Ce2AuP2O (C2/m): theory against experiment

Volume
- calculated, MACE-MPA-0 (machine-learned potential): 19.74 Å³/atom
- calculated, PBEsol: 18.91 Å³/atom
- experiment: 20.25 Å³/atom (293 K, diffraction)